DFT results

r²SCAN run on CaPd2Zn2 [I4/mmm] finished: mean atomic volume = 18.5 Å^3/atom
optB88-vdW run on HfRuPdGa(100) surface [#119], 4.2 Å film (remark: doubtful: it includes the strain energy of another functional's geometry) finished: surface energy σ = 1.85 J m-2
r2SCAN+D3(BJ) run on TiHfTaSe6 [Cm], sheet, 1 layer finished: workfunction = 5.09 eV
vdW-DF3-opt1 run on In4PbGe3Te4 [Pm] (remark: doubtful: it includes the strain energy of another functional's geometry) finished: ΔH_mix relative to InGeTe (R-3m) and InPbTe (R-3m) = -1.230 meV/atom
LDA run on filled β-Mn-type Mo3Ni2N, neutral nickel vacancy, 24-atom cell (remark: doubtful: the average over energy may be far from the value at the Fermi level itself, and can even change the other way) finished: D(E) averaged from about 0.4 eV below to about 0.4 eV above EF = 0.680 states/eV per atom
r²SCAN run on LuCuZnAs2(11-20) surface [#156], 4.0 Å film finished: electron affinity (EA) = 3.28 eV
r²SCAN run on La2Cr2C3 [#12], neutral hydrogen at an interstitial site, 28-atom cell, from the pure elements finished: formation energy = -0.52 eV
PBEsol run on PtSbSe(001) surface [#198], 9.5 Å film finished: D(E) averaged from about 0.2 eV below to about 0.2 eV above EF = 0.355 states/eV per atom
r2SCAN+rVV10 run on IrO2 [P42/mnm], V substituting for Ir, 1 in 8 finished: D(E) averaged from about 0.4 eV below to about 0.4 eV above EF = 0.425 states/eV per atom, spin polarization P close to the Fermi level = 6.48 %, largest local magnetic moment (spin contribution) = 1.007 Bohr magnetons
r²SCAN run on Ba5Sr2, (11-20)-oriented film, about 10 Å thick ({110} on the underlying cubic axes), with La for the outermost Ba finished: workfunction = 2.77 eV
r²SCAN run on Ag3O4 [P21/c], (010) surface, 4.6 Å film finished: ⟨dNN⟩ = 2.002 angstrom, film thickness measured between the outermost atomic centers = 3.030 angstrom, min. internuclear distance = 1.991 angstrom
PET-OMAD-S (machine-learned potential) run on SrCaSn [F-43m] finished: mean atomic volume = 37.8 Å^3/atom [observed: SrCaSn (Pnma): volume = 35.12 Å³/atom (diffraction)]
PBE0 run on Mo5S3Se7 [#8], tellurium replacing sulfur (site 2 of 3), 16.7% Te finished: calculated maximum gap around the Fermi energy = 2.107 eV, calculated gap between the highest occupied and lowest unoccupied levels = 2.107 eV
HSE06 run on Ag2FeCuAs2O8 [#81] (remark: doubtful: it relaxed to a cell whose proportions differ from the given one's by over 8%) finished: formation enthalpy = -1.03 eV atom⁻¹
rev-vdW-DF2 run on In2PSb [#156], tellurium replacing phosphorus, 1 in 9 finished: D(E) averaged from about 0.4 eV below to about 0.4 eV above EF = 0.163 states/eV per atom
v2-sregTM run on CaLa2Te3(10-10) surface [#164], 3.9 Å film finished: calculated bandgap energy = 0.00 eV
r²SCAN run on Mn3Pt4Ni4 [Immm] finished: formation enthalpy = -0.33 eV atom⁻¹
LDA run on Ti5Cu3 [P4/mmm], neutral Ti vacancy (site 3 of 3), 32-atom cell, Cu-rich (remark: doubtful: it includes the strain energy of another functional's geometry) finished: formation energy = 3.13 eV
HSE06 run on Sc4ZrRh5 [P4/mmm], (110) surface, 4.5 Å film (remark: doubtful: it includes the strain energy of another functional's geometry) finished: surface energy σ = 1.64 J m-2
HSE06 run on Sc2Ir6B [Fm-3m], (111) surface, 13.8 Å film finished: calculated bandgap energy = 0.00 eV
r²SCAN run on Ti2MoC2Si [P63mc], neutral Si-on-C antisite (next to 3 Mo and 3 Ti), 48-atom cell finished: average nearest-neighbor outward relaxation at the defect site = 0.182 angstrom, maximum displacement of a host atom from its unrelaxed position = 0.222 angstrom
HSE06 run on YCu4Zn2(101) surface [#139], 7.8 Å film finished: workfunction = 4.46 eV
r²SCAN run on CoNiCu4 [Cm] finished: D(E) averaged from about 0.2 eV below to about 0.2 eV above EF = 0.581 states/eV per atom, spin polarization P close to the Fermi level = -37.92 %, largest local magnetic moment (spin contribution) = 1.950 Bohr magnetons
PBEsol run on V4Cr3Ga [#123], neutral chromium vacancy (site 1 of 3), 32-atom cell finished: D(E) averaged from about 0.4 eV below to about 0.4 eV above EF = 0.909 states/eV per atom